Within r²SCAN+rVV10, the band of the antisymmetric Si-O stretch of O bonded to two Si (one mode per cell) at the reacting site after the step O-H* + Si(nPr)Cl3 → O-SiCl3* + C3H8 on SiO2(101) (α-cristobalite, 4.9 single silanols/nm²) (1.6 nm² cell) (remark: such values missed their lab check in r2SCAN+rVV10; the product may have lower forms) is found to have a harmonic wavenumber of 1125 cm-1 and a harmonic wavenumber with D in place of H of 1124 cm-1. the Ti adatom on Al-terminated Cmmm Al2Ti(001) (ideal cut, lowest-energy termination, with the a axis shorter than b) was studied in DFT (PBEsol) (remark: not checked against measurements; its lowest form is Ti on Al's site plus Al adatom; this ideal face wouldn't be stable in equilibrium), where its effective formation energy (against the bulk, stoichiometric crystal at 300 °C) equals 0.95 eV. C54 TiSi2 (Fddd, orthorhombic) was studied in optB88-vdW//rev-vdW-DF2 in VASP, where its energy of formation equals -0.44 eV per atom. In the lab, it shows a formation enthalpy of -170 kJ/mol (give or take 0.029, by high-temperature calorimetry). a free-standing (001) film of 6 cation layers cut from polar orthorhombic (Pca21) ZrO2 (polar axis c, with 2 × (O replaced by NH) on each face per 27 Å² cell, faces named by its polarization as cut) was studied in HSE06 on r²SCAN+rVV10 geometries (remark: not checked against measurements; the film left that phase as it relaxed, and what it became depends on the search), where its excess energy per surface area (mean of both faces, relative to the crystal and free NH3 and H2O at 0 K) equals 2.674 J/m² and its energy relative to the bulk monoclinic (P21/c) phase and free NH3 and H2O at 0 K equals 805.2 meV per cation. An In atom (with a share of the trapped electrons; neighbours O at 2.21, 2.26, 2.39, 2.40 and 2.40 Å; nearest metal Ga at 3.07 Å; 1.78 Å from the defect) at an O vacancy (charge 0; the missing O was bonded to 3 In and 1 Zn; nearest metals Zn at 1.7 Å, In at 1.8 Å, In at 2.6 Å, In at 3.1 Å and In at 3.3 Å) in InGaZnO4 (amorphous, quench rate = 3 K/ps) was studied in HSE06 on r²SCAN geometries (remark: such values missed their lab check, which had only other elements; a learned potential made the glass), where its quadrupole coupling C_Q of ¹¹⁵In equals -226 MHz and its field-gradient asymmetry η equals 0.47. the coincidence interface of Mo(110) with Ti-terminated TiN(111) (matched at 14:13 surface cells, rotated by 0.8°, TiN strained by 0.2% and -2.7%) was studied in r2SCAN meta-GGA (remark: an idealized interface), where its lowest formation energy of an interfacial Mo vacancy (against bulk Mo) equals 2.84 eV and its lowest formation energy of an interfacial Mo interstitial (against bulk Mo) equals 5.13 eV. A substitutional Si atom in cubic W (Im-3m, cubic) was studied in RPBE on r²SCAN geometries (remark: not checked against measurements), where its solution energy (against bulk Si) equals 0.44 eV. a restructured amorphous Si3N4 surface bearing NH2 and NH following uptake of 3.4 HCl per nm² (1.16 nm² cell) was studied in r²SCAN+rVV10 (remark: a rebuilt layer, which a real surface needn't reach; from a provisional projection; one patch of a glass that a learned potential made), where its mean Cl-Si ICOHP (added Cl bonded to 1 Si) equals -7.20 eV and its mean Cl-Si bond order ICOBI (added Cl bonded to 1 Si) equals 0.81. Within DFT (PBEsol), a random distribution of interstitial oxygen in tetragonal MoSi2 (I4/mmm, tetragonal) (3.2 per 100 lattice sites) is found to have a typical distance from O to the nearest O of 5.06 Å, a typical distance from O to the nearest Mo of 2.05 Å, a typical distance from O to the nearest Si of 1.80 Å, a typical distance from Mo to the nearest Mo of 3.17 Å, a typical distance from Mo to the nearest Si of 2.53 Å and a typical distance from Si to the nearest Si of 2.58 Å. a single layer of Ga2S3 adopting an α-In2Se3-type lattice (at -4% biaxial strain, in a form with sixfold metals and the middle anion centred (AbCaB), on the polar form's lattice) was studied in DFT (PBEsol) (remark: not checked against measurements), where its energy relative to the polar form equals 165.62 meV per 5-atom cell. Within PBE0-D3(BJ), the gas-phase reaction MgCl(OMe) → MgCl + OMe (remark: not checked against measurements) is found to have a bond dissociation enthalpy at 298 K of 361.3 kJ/mol and a reaction entropy at 298 K and 1 bar of 151 J/(mol K). Within r²SCAN-D4//ωB97X-D3(BJ), the gas-phase dissociative ionization e⁻ + Si2Me6 → SiMe3⁺ + SiMe3 + 2 e⁻ (remark: not checked against measurements) is found to have a thermochemical threshold energy at 0 K of 9.42 eV. a free-standing (101) film of 8 cation layers cut from tetragonal (P42/nmc) Hf0.5Zr0.5O2 (indexed on a 3.6 × 3.6 × 5.2 Å cell, Hf and Zr in alternate planes, with 4 H2O taken up on each face per 45 Å² cell) was studied in one-shot HSE06 on r²SCAN+rVV10 orbitals and geometries (remark: not checked against measurements), where its energy relative to the bulk monoclinic (P21/c) phase and free H2O at 0 K equals 94.4 meV per cation and its energy of the crystal that it was cut from relative to the bulk monoclinic (P21/c) phase equals 125.9 meV per cation. Within r²SCAN with semicore states, a Zn atom (bonded to 3 O at 1.86 to 2.18 Å) in amorphous In-Ga-Zn-O (In:Ga:Zn = 3:1:2) (defect-free, quenched sample 3) (remark: such values missed their lab check; a learned potential made the glass) is found to have a quadrupole coupling C_Q of ⁶⁷Zn of -47.5 MHz. Y-doped polar orthorhombic Hf0.5Zr0.5O2 (Pca2₁) with Y on 6.25% of cation sites and charge-compensating vacancies on 1.56% of O sites ((111) film at +2% biaxial strain, one quasi-random Hf15Zr15Y2O63 cell, uniform polarization reversal through the tetragonal structure) was studied in DFT-LDA (remark: the same calculation in r2SCAN+rVV10 missed its lab check; real films switch at far lower fields), where its intrinsic coercive field from the path's steepest slope (forward) equals 7.7 MV/cm and its intrinsic coercive field from the path's steepest slope (backward) equals 7.0 MV/cm. Within r²SCAN + Landauer transport, the Rh-rich antiphase boundary formed on (1 1 1) between domains of CsCl-type RhAl displaced by 1/2[1 -1 1] (remark: this method missed its lab check on pure metals' clean boundaries; may not be converged) is found to have a specific resistance of 1.43 fΩ m², a mean electron reflection probability of 37.5 % and a Landauer conductance per area of 0.2628 ×10¹⁵ S/m². Within r2SCAN meta-GGA, a Zn atom (bonded to 4 O; to 5 O without the defect; 3.18 Å from the defect) at an O vacancy holding two H (charge 0; as two H on metals; the missing O was bonded to 2 Ga and 1 Zn; nearest metals Zn at 1.9 Å, Ga at 1.9 Å, Ga at 2.1 Å, Ga at 3.0 Å and Ga at 3.1 Å) in amorphous In-Ga-Zn-O (In:Ga:Zn = 1:1:4) (remark: not checked against measurements; a learned potential made the glass; includes a lasting rearrangement of the glass; with the core hole its sign may differ) is found to have an initial-state Zn 1s binding-energy shift (relative to its element's mean in the defect-free film) of -0.01 eV and an initial-state Zn 1s binding-energy shift (relative to the same atom without the defect) of 0.44 eV. the reaction H2O* → OH* + H* on Ru(10-15) precovered with 8.9 O per nm² (1.35 nm² cell) was studied in RPBE//rev-vdW-DF2 (remark: not checked against measurements; the layer rearranges into a higher form than its reference, and a lower one may exist; the search may have missed a lower arrangement of the layer), where its reaction energy (each species adsorbed separately) equals 0.61 eV. a slab model of the orthorhombic Pca21 HfO2 (010) surface (free-standing, 8 cation layers) (polar axis c, with 2 × (O replaced by 2 F) on each face per 26 Å² cell) was studied in r²SCAN+rVV10 (remark: not checked against measurements), where its change from the bulk in the spacing between cation layers 1 and 2 (counted from the surface, mean of both faces) equals 9.1 %, its change from the bulk in the spacing between cation layers 2 and 3 (counted from the surface, mean of both faces) equals -1.3 %, its change from the bulk in the spacing between cation layers 3 and 4 (counted from the surface, mean of both faces) equals 1.1 % and its change from the bulk in the spacing between cation layers 4 and 5 (counted from the surface, mean of both faces) equals -0.2 %. a slab model of the orthorhombic Pca21 Hf0.5Zr0.5O2 (100) surface (free-standing, 6 cation layers) (polar axis c, Hf and Zr in alternate planes, 1×2 cell, bare, doped with 1 Ge for Hf per 51 Å² cell, dopants in the outermost cation layer at the face with the lower vacuum level before doping) was studied in LDA on r²SCAN+rVV10 geometries (remark: the same calculation in r2SCAN+rVV10 missed its lab check; the doped film is only metastable; includes the doped film's leaving its phase with the dopants in the middle), where its segregation energy from the film's middle (negative if favorable) equals -0.411 eV per Ge. the aqueous cleavage of the Si-O bond of Si(OH)3-OH by HF (2 further explicit waters, etchant at 1 mol/L, associative path) was studied in ωB97M-V/SMD//B3LYP-D4 (remark: this method missed its lab check), where its electronic energy of the reactant complex relative to the separated reactants equals -35.4 kJ/mol, its electronic energy of the first transition state relative to the separated reactants (Si-F forms and 2 H transfers) equals 1.6 kJ/mol, its electronic energy of the first intermediate relative to the separated reactants (adduct) equals -15.8 kJ/mol, its electronic energy of the second transition state relative to the separated reactants (2 H transfers) equals -13.2 kJ/mol, its electronic energy of the second intermediate relative to the separated reactants (adduct) equals -46.7 kJ/mol and its electronic energy of the third transition state relative to the separated reactants (Si-O breaks) equals -39.1 kJ/mol. Within TASK, a substitutional carbon defect (C_Si) near the SiO2-on-SiC interface (4H polytype, (1-100) plane) (2.8 Å into the 4H-SiC from interface 1, at a site bonded to 4 C) (remark: one site in one model; one charge is only metastable; not converged with the cell's size; the same calculation in HSE06 missed its lab check) is found to have a transition level above valence band of 4H-SiC (0/-2) of 3.13 eV and a transition level above valence band of 4H-SiC (-1/-2) of 3.09 eV. Within transition-state theory on optB88-vdW//r²SCAN+rVV10, isopropoxodimethylaluminium adsorbed on clean Cu(111) (0.88 nm² cell) (remark: not checked against measurements) is found to have a Arrhenius activation energy of molecular desorption (250 °C) of 1.24 eV, a log10 of the rate constant of molecular desorption in s⁻¹ (150 °C) of 3.6, a log10 of the rate constant of molecular desorption in s⁻¹ (250 °C) of 6.4, a log10 of the rate constant of molecular desorption in s⁻¹ (350 °C) of 8.3 and a log10 of the rate constant of molecular desorption in s⁻¹ (450 °C) of 9.6. wurtzite GaN alloyed with Nd at 25% of the cation sites (stress-free, one quasi-random Ga36Nd12N48 cell, single domain) was studied in DFT (PBEsol) (remark: the same calculation in r2SCAN+rVV10 missed its lab check), where its piezoelectric constant d33 equals 9.4 pm/V, its piezoelectric constant d31 equals -4.8 pm/V, its piezoelectric constant d15 equals -7.2 pm/V and its piezoelectric constant d33,f of a clamped film (along c) equals 5.21 pm/V. Interstitial Ar in monoclinic Ga2O3 was studied in r²SCAN with HSE06 band edges (remark: the carriers may be the host's own; a lower state may be missing), where its lowest stable charge equals 0.00 e. Within ωB97X-D3(BJ), the reactant complex (RC) for the ligand-exchange reaction TaBr5 + AlCl3 → TaBr4Cl + AlBrCl2 in the gas phase (singlet) is found to have an entropy at 298 K and 1 bar relative to the separated reactants of -154.8 J/(mol K) and a total Hirshfeld charge on the first reactant's atoms of 0.36 e. Within vdW-DF2, MeOH adsorbed on bare TiN(111), ending in Ti (coverage 1.08 per nm², reacted: split into CH3 (on Ti) and OH (on Ti), 1 C-O bond opened) (remark: the same calculation in r2SCAN+rVV10 missed its lab check; other products may be lower) is found to have a reactive adsorption energy from the gas (negative if exothermic) of -4.54 eV. Within RPBE on r²SCAN+rVV10 geometries, one W atom on free-standing monolayer 1H-MoS2 with Re in place of one Mo (remark: the same calculation in r2SCAN+rVV10 missed its lab check) is found to have an energy relative to the free atom (at the transition state for passing through) of -1.37 eV and an energy relative to an adatom on the pristine sheet (at the transition state for passing through) of -0.06 eV. Cleavage fracture on a (10-10) plane decorated with Sc_Al substitutional defects in hexagonal AlN (P6_3mc, hexagonal) (wurtzite structure, 1.62 Sc per nm² or 1 per 4 primitive cells of the plane, neutral cell, cut between atomic planes 1.79 Å apart, with Al and N outermost on both sides) was studied in PBEsol on rescaled r²SCAN geometries (remark: not checked against measurements; may depend on the slab's thickness), where its change in the relaxed work of separation per Sc atom (its segregation energy from the crystal to the new surface, negative if it embrittles) equals -1.10 eV, its relative change in the relaxed work of separation (from the pure crystal's) equals -6.0 % and its relaxed work of separation (both faces together) equals 4.41 J/m². Within r2SCAN meta-GGA, the 13 O atoms (those within 4 Å of the defect) at an O vacancy (charge 0; the missing O was bonded to 4 In; nearest metals In at 1.9 Å, In at 2.2 Å, In at 2.6 Å, In at 2.7 Å and Zn at 3.2 Å) in amorphous In-Ga-Zn oxide (In:Ga:Zn = 2:1:1) (remark: not checked against measurements; a learned potential made the glass) is found to have a mean initial-state O 1s binding-energy shift (relative to the same atoms without the defect) of 0.02 eV. the gas-phase ion-pair formation e⁻ + AsH2(OiPr) → AsH(OiPr)⁺ + H⁻ + e⁻ was studied in ωB97M-V//ωB97X-D3(BJ) (remark: not checked against measurements), where its thermochemical threshold energy at 0 K equals 9.81 eV. A Zn atom (with a share of the trapped electrons; neighbours O at 1.89, 2.01 and 2.03 Å; nearest metal In at 2.64 Å; 3.81 Å from the defect) at interstitial H (charge -1; as a hydroxyl; nearest metals Ga at 2.4 Å, Ga at 2.5 Å, In at 2.6 Å, Zn at 3.0 Å and In at 3.1 Å) in amorphous In-Ga-Zn oxide (In:Ga:Zn = 5:1:3) was studied in LAK on r²SCAN geometries (remark: such values missed their lab check; a learned potential made the glass; it may ionize in a larger cell; metals trap two of the electrons, and in HSE06 such forms are almost never as stable as charge +1; includes a lasting rearrangement of the glass), where its quadrupole coupling C_Q of ⁶⁷Zn equals -22.6 MHz and its field-gradient asymmetry η equals 0.57.